First-principles data

compound & space group & system & method & remark & result & observed \\
\hline
BaTb₂O₄ & Cmcm & - & HSE06 hybrid DFT & 4f levels left out & calculated Eg^dir 4.33 eV & - \\
SiO₂ & P2₁2₁2₁ & - & r2SCAN meta-GGA & - & net spin moment 0.00 μ_B/atom & - \\
Na₂Sn₃GeAs₄ & R3m & - & r2SCAN+rVV10 & - & mass per unit volume 5.25 g/cm^3; energy above the convex hull of competing phases 27 meV per atom; E_coh 3.18 eV atom⁻¹; D(EF) 0.31 per eV per atom & - \\
Pb2ZnSi2O7 & C2/c & - & r2SCAN meta-GGA & - & atomic volume 14.0 Å³ per atom & - \\
Ac₂Pd₂Pb & P4/mbm & - & r2SCAN meta-GGA & - & formation energy from the elements -0.86 eV atom⁻¹ & - \\
Nb₃Rh₄Sb₄(110) & P4̄3m & - & RPBE & - & DFT-RPBE adsorption energy E_ads of H -0.51 eV & - \\
PrRu₂B₂ & Fddd & - & r2SCAN meta-GGA & - & formation energy from the elements -0.57 eV atom⁻¹ & - \\
CuAlSiTe₄ & I4̄ & - & HSE06 hybrid DFT & - & calculated band gap Eg 1.46 eV & - \\
ZrAu₂ & I4/mmm & spin-paired calculation & r2SCAN meta-GGA & - & B0 159 GPa & - \\
BeAl₂O₄ & Fd3̄m & - & DFT-LDA & - & calculated Eg^dir 6.96 eV & BeAl2O4 (Pnma): band gap 9.0 eV (single crystal, 300 K, estimate from VUV reflection and luminescence excitation spectra) \\
KNiO₂ & C2/m & - & r2SCAN+U & - & mass per unit volume 3.14 g/cm^3 & - \\
AlTi₄N₄(101̄0) & P6₃/mmc & - & r2SCAN meta-GGA & - & γ_surf 2.60 J m⁻² & - \\
Y₅Ga₄ & Pnma & - & r2SCAN meta-GGA & - & mean E_vac for a set of vacancies 1.60 eV & - \\
LiZn5V5O17(SO4) & P1 & - & r2SCANh & - & calculated Eg^dir 3.59 eV; mass per unit volume 4.07 g/cm^3; energy above the convex hull of competing phases 31 meV per atom & - \\
Pd2GaGe & P21/m & (011) surface & r2SCAN meta-GGA & - & electron work function 4.40 eV & - \\
BaCa₃La₆Sc₄Mg₆Ge₁₀H₆ & P4mm & - & r2SCAN meta-GGA & - & mass per unit volume 4.60 g/cm^3; energy above the convex hull of competing phases 44 meV per atom; E_coh 3.83 eV atom⁻¹; D(EF) 0.17 per eV per atom & - \\
AgPt3F18 & R-3 & - & r2SCAN meta-GGA & - & G-modulus 2 GPa; Young's modulus (Y) 6 GPa & - \\
Li2Sc2Zr5N8 & P-3m1 & - & r2SCAN meta-GGA & - & G-modulus 137 GPa; Young's modulus (Y) 335 GPa & - \\
NiPt2Al3 & P-3m1 & - & r2SCAN meta-GGA & - & B0 187 GPa & - \\
Ag₂SnF₈ & C2/m & - & r2SCAN meta-GGA & - & net spin moment 0.00 μ_B/atom & - \\
NaTa₃N₄ & P6₃/mmc & spin-paired calculation & r2SCAN meta-GGA & - & formation energy from the elements -1.06 eV atom⁻¹ & - \\
TiSi₁₁N₁₆ & Pm & - & HSE06 hybrid DFT & - & mass per unit volume 3.24 g/cm^3; energy above the convex hull of competing phases 41 meV per atom & - \\
In₂AlAs₃ & Cc & interstitial hydrogen (Hᵢ) & the study of a defect (r2SCAN+rVV10, against HSE06's band edges) & - & ΔHf of the defect at EF = E_VBM + Eg/2 in its most favorable growth limit 1.76 eV & - \\
LiHf₂ZrRu₂Ir₃Al₂Si & P3m1 & - & r2SCAN meta-GGA & - & energy above the convex hull of competing phases 43 meV per atom & - \\